Computed values

At the MACE-MPA-0 (machine-learned potential) level, Al2LuLaO6 (space group No. 121) shows an enthalpy of formation of -3.43 eV/atom.
According to PBE, ZnHgCdSe3 (space group No. 156) has an enthalpy of formation of -0.50 eV/atom.
According to PET-OMAD-S (machine-learned potential), Ti3Nb (space group Amm2) has an enthalpy of formation of 0.04 eV/atom.
At the MACE-MPA-0 (machine-learned potential) level, MnPC (space group Pmm2) shows an enthalpy of formation of 0.33 eV/atom.
According to PBEsol, ordered InP0.8As0.2 (space group No. 82) has an enthalpy of formation of -0.21 eV/atom.
According to PBEsol, NbPI (space group No. 187) (remark: doubtful: it includes the strain energy of another functional's geometry) has an enthalpy of formation of -0.39 eV/atom.
According to PBE, rhombohedral aluminum carbide has an enthalpy of formation of -0.12 eV/atom. In the lab, it shows a formation enthalpy of -51.6 kcal/mol, or -0.32 eV/atom (298 K).
According to MACE-MPA-0 (machine-learned potential), GaFe (space group No. 221) has an enthalpy of formation of -0.06 eV/atom.
According to PBE, GaAl2N3 (space group Cm) (remark: doubtful: it includes the strain energy of another functional's geometry) has an enthalpy of formation of -1.07 eV/atom.
According to r2SCAN, TiSnZr2O8 (space group No. 121) has an enthalpy of formation of -3.08 eV/atom.
At the PBEsol level, YSc2N3 (space group No. 164) shows an enthalpy of formation of -1.98 eV/atom.
At the MACE-MPA-0+D3(BJ) (machine-learned potential) level, willemite-II silicon nitride (space group No. 220) shows an enthalpy of formation of -1.19 eV/atom. As measured, Si3N4 (P63) has a formation enthalpy of -1.226 eV/atom (powder, 298.15 K, fluorine combustion calorimetry).